DFT results

Formula & Symmetry & Case & Functional & Volume [Å³/atom] & lab value \\
\hline
tetragonal ordered W$_{0.875}$Mo$_{0.125}$ & P-4m2, #115 & - & DFT-PBEsol & 15.9 & - \\
HfZrTiO6 & P3m1 & - & DFT-PBE & 10.5 & - \\
trigonal MoTaS$_{3}$Se & P3m1, #156 & - & PBE+D3(BJ) & 18.7 & - \\
PbZrO3 & Pm-3m & at 5 GPa & DFT-PBEsol & 13.8 & PbZrO3 (Pbam) at ambient pressure: volume = 14.25 Å³/atom (300 K, diffraction) \\
Ta3Al3C5 & P63/mmc & - & DFT (r2SCAN) & 11.1 & - \\
cubic OsCa$_{2}$H$_{6}$ & Fm-3m, #225 & under biaxial strain of -1% in the (110) plane & DFT-PBE & 10.5 & - \\
Sn3Pb3C4Ge2 & P3m1 & - & DFT (LDA) & 21.1 & - \\
monoclinic PdPtGeSi & Pm, #6 & +1.6% strain applied along the [100] axis & PET-OMat-S (machine-learned potential) & 16.1 & - \\